DFT results

Compound; Space group; Case; Functional; Remark; Result; experimental value
Cs2 Ge2 Hg3 S8; P1̄, No. 2; neutral Ge-site vacancy, 30-atom cell; AM05; -; "computed maximum gap around the Fermi energy 1.511 eV; computed energy gap between occupied and unoccupied states 1.511 eV"; -
Cl6 Cs1 Sc1 Tl2; R3, No. 146; -; HSE; -; "computed maximum gap around the Fermi energy 4.711 eV; computed energy gap between occupied and unoccupied states 4.711 eV"; -
ordered Mg₁.₅Cd₀.₅SnO₃; Pm, No. 6; -; B3PW91; -; "computed maximum gap around the Fermi energy 2.599 eV; computed energy gap between occupied and unoccupied states 2.599 eV"; -
Ag1 Ba1 S1 Se2 Y1; Cmcm, No. 63; -; GGA-PBEsol; -; "computed maximum gap around the Fermi energy 1.185 eV; computed energy gap between occupied and unoccupied states 1.185 eV"; -
K3HWOS4; Pmn21; -; PBE0; -; "computed maximum gap around the Fermi energy 4.193 eV; computed energy gap between occupied and unoccupied states 4.193 eV"; -
ordered CuIn₀.₇₅Ga₀.₂₅O₂; P2/m, No. 10; -; r2SCAN+D4; -; "computed maximum gap around the Fermi energy 0.722 eV; computed energy gap between occupied and unoccupied states 0.722 eV"; -
3R-LaCuO₂; -; -; HLE17; -; "computed maximum gap around the Fermi energy 2.394 eV; computed energy gap between occupied and unoccupied states 2.394 eV"; -
tetragonal strontium titanium trioxide; I4/mcm, No. 140; -; r²SCAN; -; "computed maximum gap around the Fermi energy 2.306 eV; computed energy gap between occupied and unoccupied states 2.306 eV"; band gap = 3.26 eV (perovskite, single crystal, 3 K, optical absorption)
Al6N5P; P31m; -; HSE; -; "computed maximum gap around the Fermi energy 4.413 eV; computed energy gap between occupied and unoccupied states 4.413 eV"; -
c-trizirconium tetranitride; I4̄3d, No. 220; Fe-on-Zr substitution, 1 in 12; HSE; doubtful: the moment doesn't fit the electron count, so bands are partly filled on this k-mesh; "computed maximum gap around the Fermi energy 0.340 eV; computed energy gap between occupied and unoccupied states 0.000 eV; total spin magnetic moment of the cell 4.25 μ_B; highest spin magnetic moment among all atomic sites 3.694 μ_B"; "undoped Zr3N4 (cubic Th3P4 type, I-43d): band gap = 1.6 eV (direct; spectroscopy combined with theory, soft X-ray spectroscopy)"
ordered Cs₀.₅K₀.₅MgSb; P4mm, No. 99; neutral Cu in an interstitial position, 24-atom cell; HSE; -; "computed maximum gap around the Fermi energy 0.905 eV; computed energy gap between occupied and unoccupied states 0.183 eV; total spin magnetic moment of the cell 1 μ_B; highest spin magnetic moment among all atomic sites 0.120 μ_B"; -
ordered Mg₀.₁₂₅Hg₀.₅Zn₀.₃₇₅S; P3m1, No. 156; -; HSE; -; "computed maximum gap around the Fermi energy 1.476 eV; computed energy gap between occupied and unoccupied states 1.476 eV"; -